First-principles data

r²SCAN+SOC predicts that La4Se3Sn (I4/mmm) (+1.6% uniaxial strain along [100]) has a mean density of states in a window of roughly ±0.2 eV centred on EF of 0.445 states/eV per atom.
MS1 predicts that beta-tin has a mean atomic volume of 27 Å³/atom. As measured, it has a volume of 27.05 Å³/atom (diffraction).
HSE06 predicts that CGe2NZr4 (P-3m1) has a formation energy of -1.1 eV per atom.
r2SCAN predicts that Ag3Pd2 (C2/m) has a crystal density of 10.99 g/cm3, a mean nearest-neighbour distance of 2.822 Å, an a-axis length of 8.946 Å, a unit cell dimension b of 4.030 Å, a c-axis length of 6.323 Å and an interaxial angle β in the conventional cell of 134.7 °.